DFT results

| compound | symmetry | system | theory | result | measured |
|---|---|---|---|---|---|
| LiVN2 | I-42d | - | vdW-DF-cx | ΔHf -1.14 eV/atom | - |
| Heusler MnFe2Si | - | +1.5% [001] uniaxial strain | LDA | total magnetic moment per atom 0.75 μB/atom | unstrained MnFe2Si (Fm-3m): saturation moment per atom = 0.4625 μB (2 K, spontaneous magnetization) |
| SrRhGeSi2 | I4mm | - | LDA+SOC | D(E) averaged from about 0.2 eV below to about 0.2 eV above EF 0.358 states/eV per atom | - |
| Ca2As | I4/mmm | - | r2SCAN+D4 | D(E) averaged from about 0.4 eV below to about 0.4 eV above EF 0.219 states/eV per atom | - |